Simulation summary

Crystal	Symmetry	Case	Functional	Remark	Result	lab value
CuZnSe2	Pmc21	-	DFT (PBE)	-	theoretical density 5.358 g/cm^3; average nearest-neighbor distance ⟨dNN⟩ 2.415 Å; unit cell dimension a 3.918 Å; length of lattice vector b 6.852 Å; lattice parameter c 6.622 Å; average nearest-neighbor distance at the 4-coordinate Se site 2.436 Å	-
Mg2CaSn2S5	I4/mmm, No. 139	-	DFT (PBE)	-	formation enthalpy -1.10 eV per atom	-
SnTa2S4Se2	-	sheet	DFT (PBE)	-	near-Fermi-level density of states (DOS, window half-width ≈ 0.2 eV) 0.249 states/eV per atom	-
ordered Mg0.125Zn0.875O	C2/m, No. 12	+1% biaxial strain in the (001) plane, other dimensions held	DFT (PBEsol)	-	average nearest-neighbor distance ⟨dNN⟩ 2.130 Å; smallest first-neighbour distance of magnesium 2.123 Å; longest Mg–X distance (X = first-shell neighbor) 2.129 Å	-
CoNi3Si4	R3	+2% uniaxial strain along [0001]	DFT (r2SCAN)	-	cell volume per atom 11.0 Å3/atom	-
PdCoNi2	P-6m2, No. 187	-	DFT (PBE)	-	near-Fermi-level density of states (DOS, window half-width ≈ 0.2 eV) 1.215 states/eV per atom; ⟨vF⟩ 2.800 10⁵ m/s; spin polarization P close to the Fermi level -70.44 %; highest spin magnetic moment among all atomic sites 1.835 μB	-
gadolinium oxyselenide (Gd2O2Se)	P-3m1, No. 164	+1.5% uniaxial strain along [0001]	SevenNet-l3i5+D3(BJ) (machine-learned potential)	-	lowest Γ-point phonon frequency excluding acoustic modes (imaginary reported as negative) 94.43 1/cm	-
ordered Mg0.75Zn0.25O	Pm-3m, No. 221	+1% biaxial strain in the (001) plane	DFT (LDA)	doubtful; without LO-TO splitting	maximum zone-center phonon frequency (no LO-TO splitting) 536 1/cm	-
TiTaW2Mo4	P4/mmm, No. 123	+0.75% biaxial strain in the (001) plane	DFT (LDA)	-	near-Fermi-level density of states (DOS, window half-width ≈ 0.2 eV) 0.562 states/eV per atom; strain energy Es 2.551 meV per atom; average in-plane normal stress (+ tensile, − compressive) 3.852 GPa	-
Sr2MnFeO6	Fm-3m, No. 225	at 7.5 GPa	DFT (PBE)	-	cell volume per atom 11.0 Å3/atom	-
Fe2SeS	P-6m2	on the lattice of Ti2SeS	DFT (PBEsol)	-	near-Fermi-level density of states (DOS, window half-width ≈ 0.2 eV) 1.155 states/eV per atom; ⟨vF⟩ 2.284 10⁵ m/s; spin polarization P close to the Fermi level -22.33 %; highest spin magnetic moment among all atomic sites 2.722 μB	-
ordered Hf0.25Zr0.75O2	C222, No. 21	-	DFT (PBEsol)	without LO-TO splitting	maximum zone-center phonon frequency (no LO-TO splitting) 785 1/cm	-
Na2PtO6	R-3, No. 148	at 3 GPa	DFT (PBEsol)	doubtful	average electron effective mass 1.16 m0	-
BaPbN2C2S2Cl2	Pm	-1.6% uniaxial strain along [010]	DFT (PBEsol)	-	longest S–X distance (X = first-shell neighbor) 1.627 Å; mean lateral strain ε_lat 0.732 %	-
ordered Ga0.5Al0.5P	P-4m2, No. 115	+1.5% biaxial strain in the (001) plane	GFN1-xTB (tight binding)	-	strain energy Es 2.896 meV per atom; average in-plane normal stress (+ tensile, − compressive) 1.416 GPa	-
ordered YSc0.5Al0.5N2	R-3m, No. 166	+0.5% biaxial strain in the (10-10) plane	hybrid DFT (HSE06)	doubtful: it includes the strain energy of another functional's geometry	strain energy Es 2.425 meV per atom	-
KAg2PS4	I-42m, No. 121	+3% biaxial strain in the (100) plane	GLLB-SC	-	direction-averaged hole mass mh (harmonic mean) 0.714 m0	-
GeSi2N4	P21/m, No. 11	+0.8% biaxial strain in the (001) plane	GFN1-xTB (tight binding)	-	cell volume per atom 11.9 Å3/atom	-
HfVO4	Cmmm	-	PBE+U	-	highest spin magnetic moment among all atomic sites 1.030 μB	-
chlorargyrite (silver monochloride)	-	+0.8% uniaxial strain along [001]	DFT (PBE)	-	calculated VBM–CBM gap 0.89 eV	unstrained AgCl (Fm-3m): band gap = 3.2 eV (298 K)
spinel Lu2CdS4	-	+1.6% biaxial strain in the (001) plane	WC	-	calculated minimum direct energy gap 0.970 eV	unstrained Lu2CdS4 (Fd-3m): band gap = 2.5 eV (powder, 300 K, optical)
Sr2ScReO6	Fm-3m, No. 225	+2.25% biaxial strain in the (001) plane	optB86b-vdW	doubtful	spin polarization P close to the Fermi level 29.33 %; highest spin magnetic moment among all atomic sites 0.630 μB	-
monoclinic hafnium(IV) oxide	P21/c, No. 14	-0.5% biaxial strain in the (010) plane	HSE06@PBE	-	calculated minimum direct energy gap 5.972 eV	unstrained HfO2 (monoclinic, P21/c): smallest direct gap = 5.61 eV (powder, 300 K, diffuse reflectance)
Ni2InSb	P21	at 9 GPa	DFT (PBEsol)	-	longest Sb–X distance (X = first-shell neighbor) 2.675 Å; volumetric change -7.358 %	-
ζ′-Au5Sn	-	-0.8% biaxial strain in the (10-10) plane	DFT (LDA)	-	near-Fermi-level density of states (DOS, window half-width ≈ 0.2 eV) 0.266 states/eV per atom; average in-plane normal stress (+ tensile, − compressive) -1.448 GPa	-
InBNSb	R3m	-1.5% uniaxial strain along [11-20]	DFT (PBEsol)	-	unit cell dimension a 3.617 Å; lattice parameter c 18.13 Å; theoretical density 6.403 g/cm^3; average nearest-neighbor distance ⟨dNN⟩ 1.880 Å; smallest first-neighbour distance of nitrogen 1.515 Å; longest N–X distance (X = first-shell neighbor) 1.515 Å	-
titanium nickelide (TiNi)	P4/nmm, No. 129	+1% biaxial strain in the (001) plane	PET-OMAD-S (machine-learned potential)	-	cell volume per atom 13.2 Å3/atom	unstrained TiNi (P21/m): volume = 13.64 Å³/atom (diffraction)
InAu3O2	Pmma, No. 51	-	DFT (r2SCAN)	doubtful: the average over energy may be far from the value at the Fermi level itself, and can even change the other way	near-Fermi-level density of states (DOS, window half-width ≈ 0.4 eV) 0.157 states/eV per atom	-
Ga4BAs2Sb3	R3m, No. 160	-	DFT (PBE)	doubtful	near-Fermi-level density of states (DOS, window half-width ≈ 0.2 eV) 0.034 states/eV per atom	-
TaWC2	C2/m, No. 12	-	DFT (PBEsol)	-	cell volume per atom 10.6 Å3/atom	-
W2MoReTe8	Pm, No. 6	+0.8% uniaxial strain along [100]	PBE+D3(BJ)	-	near-Fermi-level density of states (DOS, window half-width ≈ 0.4 eV) 0.366 states/eV per atom; strain energy Es 0.643 meV per atom; uniaxial stress (tension positive) 1.143 GPa	-
ordered CdS0.2Se0.8	R3m, No. 160	+2% biaxial strain in the (001) plane	hybrid DFT (HSE06)	-	calculated minimum direct energy gap 1.525 eV	-